DFT results

Task: estimate the GFN1-xTB (tight binding) result for CGe2Si (Pmm2) (at p = 12 GPa).
Answer: atomic volume 16.2 Å³ per atom

Task: estimate the vdW-DF-C09 result for Mo3Te8Zr (Pm) (under uniaxial strain of +2.4% in the [001] direction).
Answer: DOS within ~0.4 eV of E_F 0.542 states/eV per atom

Task: estimate the GGA-PBE result for Ba2LaRuSe6 (R-3) (at p = 1.5 GPa).
Answer: lattice parameter a 7.692 Å, unit-cell parameter c 16.88 Å, mass density 5.694 g/cc, mean nearest-neighbor separation 2.693 Å and mean radius of the first coordination shell around the selenium site 2.501 Å

Q: What does GFN1-xTB (tight binding) give for SSeW (Cm) ((100)-plane biaxial strain: -0.8%)?
A: The ΔE vs. the undeformed cell is 1.584 meV/atom and the mean biaxial stress (tension positive) is -1.799 GPa.

Q: What does PET-OMAD-S (machine-learned potential) give for Ga3NAs2 (P3m1)?
A: The atomic volume is 18.7 Å³ per atom.

Task: estimate the r²SCAN result for IrNiPt2Si4 (Pm) ((100)-plane biaxial strain: +1.5%).
Answer: DOS within ~0.2 eV of E_F 0.236 states/eV per atom

Task: estimate the HSE result for In2SSeTe (R3m).
Answer: calculated energy band gap 0.00 eV

Q: What does DFT-LDA give for hcp metallic silver ((0001)-plane biaxial strain: +0.75%)?
A: The DOS within ~0.2 eV of E_F is 0.296 states/eV per atom and the average Fermi velocity is 13.07 10⁵ m/s.

Task: estimate the PET-OMat-S (machine-learned potential) result for SnSiO4 (C2).
Answer: atomic volume 18.8 Å³ per atom

Task: estimate the GGA-PBEsol result for Fe2Co3Ga (P4/mmm) (+3% biaxial strain in the (100) plane, other dimensions held).
Answer: mean nearest-neighbor separation 2.467 Å, minimum distance from Ga to its nearest neighbors 2.534 Å and longest Ga–X distance (X = first-shell neighbor) 2.534 Å

Task: estimate the r²SCAN result for TaW (Cmmm) (remark: doubtful: it includes the strain energy of another functional's geometry).
Answer: enthalpy of formation -0.05 eV per atom

Task: estimate the GGA-PBE result for vanadium(IV) oxide(B) (sheared by +4.5% between the [010] and [100] axes).
Answer: DOS within ~0.4 eV of E_F 0.418 states/eV per atom, spin polarization near the Fermi level 92.57 %, maximum site-projected spin moment 1.173 μ_B, ΔE vs. the undeformed cell 4.018 meV/atom and shear stress τ 2.510 GPa

Task: estimate the GGA-PBE result for AgAsHgS3 (Cc) ((001)-plane biaxial strain: -0.5%).
Answer: calculated lowest direct band-gap energy E_dir 1.284 eV
In the lab, unstrained AgAsHgS3 (Cc) shows an optical gap of 1.9 eV (at an unstated temperature).

Q: What does GGA-PBEsol give for CaCuOS (Pmmm)?
A: The atomic volume is 16.0 Å³ per atom.

Task: estimate the r²SCAN result for tetragonal tungstia (P4/nmm).
Answer: calculated energy band gap 0.56 eV
In experiments on WO3 (P21/c), the band gap is 2.8 eV (n-type).

Task: estimate the r²SCAN result for Cu3Au-type Pt3Sn.
Answer: atomic volume 16.4 Å³ per atom
As measured, Pt3Sn (Pm-3m) has a volume of 16.00 Å³/atom (diffraction).

Q: What does MACE-MPA-0 (machine-learned potential) give for Hg3S2Se (P-3m1) (remark: without LO-TO splitting)?
A: The top zone-centre optical mode is 197 1/cm.

Q: What does GGA-PBEsol give for Co3Ir3MoTa (Amm2) ((010)-plane biaxial strain: +0.75%)?
A: The atomic volume is 13.2 Å³ per atom.

Task: estimate the DFT-LDA result for AsGa6Sb5 (Cm) (sheared by +1.5% between the [001] and [010] axes).
Answer: ΔE vs. the undeformed cell 0.440 meV/atom and shear stress τ 0.363 GPa

Q: What does GGA-PBEsol give for Cd2Hg2ZnSe5 (Imm2) (on the lattice of Cd2Hg2ZnS5)?
A: The mean nearest-neighbor separation is 2.473 Å and the average distance from the Se site to its 4 nearest neighbors is 2.494 Å.

Q: What does WC give for AlB2N3 (P3m1) (remark: doubtful: the average over energy may be far from the value at the Fermi level itself, and can even change the other way)?
A: The DOS within ~0.4 eV of E_F is 0.194 states/eV per atom.

Task: estimate the PBE+D3(BJ) result for ordered W0.5Mo0.5SSe (P-6m2) ((0001)-plane biaxial strain: -1.5%) (remark: without LO-TO splitting).
Answer: top zone-centre optical mode 463 1/cm

Q: What does GGA-PBEsol give for caesium fluoride (F-43m)?
A: The mass density is 3.664 g/cc, the mean nearest-neighbor separation is 2.817 Å, the lattice parameter a is 6.506 Å and the shortest Cs nearest-neighbor distance is 2.817 Å.
Measurements on CsF (NaCl structure, Fm-3m) find a density of 4.638 g/cm³ (298 K, X-ray density, X-ray diffraction).

Task: estimate the MACE-MPA-0 (machine-learned potential) result for Fe3CoMnNi (P4mm).
Answer: atomic volume 11.3 Å³ per atom